Simulation summary

At the revPBE0+SOC level, HfMgF6 (space group R-3, No. 148) (lattice parameters set to MgTiF6 values) shows a computed energy gap of 10.92 eV.
According to DFT-HSE06, AlMn (space group P4/mmm, No. 123) (at 5 GPa) (remark: doubtful) has an atomic volume of 14.2 A^3/atom.
At the DFT-PBEsol level, AlSiCN (space group P3m1, No. 156) ((0001)-plane biaxial strain: +2.4%, cell clamped out of plane) shows a static k value of 10.4.
According to DD-r2SCANH, ZnN6 (space group P2_1/c, No. 14) (uniaxial [010] strain of -1.5%) has a computed minimum direct band gap of 6.995 eV.
According to DFT (LDA), NbWMo2Si8 (space group Pmmm) has a computed energy gap of 0.00 eV.
At the HISS level, NiV (space group Cmmm, No. 65) (remark: doubtful: it relaxed to a cell whose proportions differ from the given one's by over 8%) shows an electronic DOS in a window of about ±0.2 eV centered on the Fermi energy of 0.480 states/eV per atom and a Fermi velocity averaged over the Fermi surface of 4.330 10⁵ m/s.
According to DFT-PBEsol, Ta2Si (space group P-3m1, No. 164) has an electronic DOS in a window of about ±0.4 eV centered on the Fermi energy of 0.452 states/eV per atom and a largest normal-mode wavenumber at the simulation cell's Brillouin-zone center of 425.0 cm^-1.
According to r2SCAN+SOC, AgTi6Ge (space group P-6m2, No. 187) has an atomic volume of 16.4 A^3/atom.
At the DFT-r2SCAN level, NiPtHf2Ge2 (space group P-4m2, No. 115) (remark: without LO-TO splitting) shows a highest Γ-point phonon frequency of 240 cm^-1.
According to PET-OMAD-S (machine-learned potential), Pb2Na2S3 (space group C2/m, No. 12) has a K0 of 23 GPa.
According to DFT (LDA), Ba3SrC8 (space group C2) has an electron effective mass m* of 0.51 m₀.
According to DFT-r2SCAN, Sc2Se3 (space group R-3c, No. 167) (lattice parameters set to Sc2S3 values) has an average nearest-neighbor distance of 2.555 Å and an avg. NN distance at the Se site (4 neighbors) of 2.596 Å.
According to DFT (LDA), tetradymite (Bi2Te2S) (space group R-3m, No. 166) (uniaxial [11-20] strain of -1%) has an E(ε) − E(0) of 0.564 meV per atom and a uniaxial normal stress (compression negative) of -0.612 GPa.
At the DFT-HSE06 level, PdCoRuW (space group Pmmm, No. 47) shows a ΔEf of 0.00 eV per atom.
At the DFT-PBEsol level, LaCaS2 (space group R-3m, No. 166) (remark: without LO-TO splitting) shows a highest Γ-point phonon frequency of 271 cm^-1.
In the lab, unstrained ZrTe (P-6m2) shows a volume of 23.68 Å³/atom (diffraction). At the DFT-HSE06 level, ZrTe (space group P-6m2) (+2.4% biaxial strain in the (10-10) plane) shows an atomic volume of 24.4 A^3/atom.
According to r2SCAN+D3(BJ), ordered BiSbSe0.5S0.5Te2 (space group P2/m, No. 10) has a lattice constant a of 7.328 Å, a cell length b of 4.228 Å, a unit-cell edge length c of 10.43 Å, a calculated density of 6.786 g/cm³, an average nearest-neighbor distance of 2.974 Å and a ∠(a, c) of the conventional cell of 103.6 °.
When unstrained MoB (I41/amd) is measured, the volume is 10.23 Å³/atom (diffraction). At the HSEsol level, CrB-type MoB (under biaxial strain of +1.2% in the (100) plane) shows an atomic volume of 10.2 A^3/atom.
According to DFT-r2SCAN, HgPt2La2 (space group Immm, No. 71) (lattice parameters set to La2Pt2Zn values) has a lowest zone-center optical phonon frequency (negative if imaginary) of 49.78 cm^-1.
At the DFT-HSE06 level, ordered Ga0.75Al0.25Sb (space group Amm2, No. 38) shows a longest center-to-vertex distance in the Ga coordination polyhedron of 2.663 Å.
According to DFT-HSE06, CoPSe (space group P213) has a ΔEf of -0.47 eV per atom.
According to DFT (LDA), InZrSc2 (space group P4/mmm, No. 123) (under biaxial strain of +2% in the (001) plane) has an electronic DOS in a window of about ±0.2 eV centered on the Fermi energy of 1.002 states/eV per atom, a Fermi velocity averaged over the Fermi surface of 2.924 10⁵ m/s, an E(ε) − E(0) of 2.802 meV per atom and an avg. in-plane stress (+ = tension) of 1.261 GPa.
According to DFT-PBEsol, Cu3Au-type Ir3Ta (at 2 GPa) has a lowest zone-center optical phonon frequency (negative if imaginary) of 132.4 cm^-1.
According to DFT-PBEsol, HfS (space group I4_1md, No. 109) (under biaxial strain of -2% in the (001) plane) has a lowest zone-center optical phonon frequency (negative if imaginary) of 130.0 cm^-1.
According to PBEsol+DMFT, D019 Mn3Ge (under biaxial strain of +1.6% in the (0001) plane) has a largest paramagnetic-state d-shell local moment at long times of 3.245 μ_B and a largest instantaneous d-electron local moment of 3.478 μ_B.
At the PET-OMat-S (machine-learned potential) level, Mo3Nb2Ti (space group Cmmm, No. 65) (remark: without LO-TO splitting) shows a highest Γ-point phonon frequency of 225 cm^-1.
At the DFT-HSE06 level, HgCN2 (space group P2_1/c, No. 14) (under biaxial strain of -1.5% in the (010) plane) shows a computed minimum direct band gap of 3.316 eV.
According to DFT (LDA), ordered Ga0.6Al0.4As0.2P0.8 (space group Imm2, No. 44) (remark: doubtful) has an electron effective mass m* of 0.35 m₀.
At the SG4 level, Ga4P2AsSb (space group P3m1) (+2% uniaxial strain along [1-100], other dimensions held) (remark: without LO-TO splitting) shows a highest Γ-point phonon frequency of 356 cm^-1.
At the DFT (LDA) level, MgHf3N (space group Pm-3m) shows a Poisson's ratio (Voigt–Reuss–Hill average) of 0.288, a longitudinal acoustic velocity (polycrystalline average) of 4.805 km s⁻¹, a speed of sound (shear waves, polycrystal) of 2.621 km s⁻¹ and a Debye temperature ΘD from the average sound velocity of 339.4 K.
At the PET-MAD-S 1.6+D3(BJ) (machine-learned potential) level, Sb2S2Se (space group R-3m, No. 166) (under biaxial strain of -0.75% in the (0001) plane) shows an atomic volume of 24.9 A^3/atom.
At the DFT-PBEsol level, MgCu2In2S5 (space group Cm) (+1.5% biaxial strain in the (010) plane) (remark: without LO-TO splitting) shows a highest Γ-point phonon frequency of 364 cm^-1.